First-principles data

According to PET-OMAD-S (machine-learned potential), monoclinic AgBiSiSe4 [C2] (C2 order) has a mean atomic volume of 26.6 Å³ per atom.

According to MACE-MPA-0 (machine-learned potential), tetragonal Ga4SnSb2Se [I-42m] has a c44 of 25.63 GPa, a polycrystalline Poisson's ratio ν (Hill average) of 0.307, a polycrystalline longitudinal sound velocity of 3.731 km s⁻¹, an aggregate shear-wave velocity VS of 1.970 km s⁻¹ and a θD from the mean sound velocity of 213.7 K.

According to SevenNet-0 (machine-learned potential), orthorhombic RuFeZn4 [Pmmm] has a bulk modulus B0 of 103 GPa.

According to r²SCAN+D3(BJ), triclinic C12H12N2Po2 [P-1] (remark: doubtful: the cell isn't fully relaxed) has a mean atomic volume of 11.6 Å³ per atom.

According to HSE06+D3, monoclinic Si8H19AlCl2N2 [P2_1] (remark: doubtful) has a me* of 2.77 m_e.

According to r²SCAN+SOC, FePd2Cu [I4/mmm] (spins up-down-up-down) has a largest atomic spin magnetic moment of 3.428 μ_B, a maximum on-site orbital magnetic moment (absolute value) of 0.059 μ_B and an energy relative to the FM-initialized state of 169.1 meV per Fe atom.

At the MACE-MPA-0 (machine-learned potential) level, monoclinic Rh6PtCu [C2/m] shows a modulus of rigidity (Hill average) of 113.9 GPa, a Young's modulus (Voigt–Reuss–Hill average) of 296.6 GPa, a polycrystalline Poisson's ratio ν (Hill average) of 0.302, a polycrystalline longitudinal sound velocity of 5.572 km s⁻¹, an aggregate shear-wave velocity VS of 2.967 km s⁻¹ and a θD from the mean sound velocity of 409.0 K.

At the SCAN level, SrPb3 [Pm-3m] (remark: doubtful) shows a DOS within ~0.2 eV of EF of 0.464 states/eV per atom and an average vF of 4.638 10⁵ m/s.

At the DFT-r2SCAN level, trigonal InAlWO6 [P-31c] (-2.4% biaxial strain in the (11-20) plane) shows an energy difference ΔE with respect to the unstrained lattice of 13.80 meV atom⁻¹ and a ⟨σ∥⟩ (tension positive) of -8.235 GPa.

According to HSE12, hexagonal NbIrCo [P6_3/mmc] has a calculated band-gap energy of 0.00 eV.

At the DFT-HSE06 level, hexagonal SrAg3Al2 [P6/mmm] (-3% uniaxial strain along [0001]) (remark: doubtful) shows an energy difference ΔE with respect to the unstrained lattice of 6.424 meV atom⁻¹.

In experiments on unstrained Ni3Sn (P63/mmc), the volume is 12.89 Å³/atom (diffraction). At the DFT-r2SCAN level, D019 Ni3Sn (+2% uniaxial strain along [11-20]) shows a mean atomic volume of 12.7 Å³ per atom.

At the PBEsol+D3(BJ) level, monoclinic AgCd2InS4 [Cm] shows a ΔHf of -0.61 eV/atom.

When SiO2 (amorphous) is measured, the electron mass is 0.5 m_e (film, tunnelling effective mass, thermally grown thin oxide, Fowler-Nordheim tunnelling). According to DFT-PBEsol, SiO2 [Cc] (+1.5% biaxial strain in the (001) plane) has a me* of 0.56 m_e.

At the WC level, tetragonal Mg3Zr4Al [P4/mmm] shows a DOS within ~0.2 eV of EF of 0.792 states/eV per atom.

At the MACE-MPA-0 (machine-learned potential) level, Ta4WC4 [I4/m] shows a c44 of 136.2 GPa, a polycrystalline Poisson's ratio ν (Hill average) of 0.281, a polycrystalline longitudinal sound velocity of 5.895 km s⁻¹, an aggregate shear-wave velocity VS of 3.252 km s⁻¹ and a θD from the mean sound velocity of 471.6 K.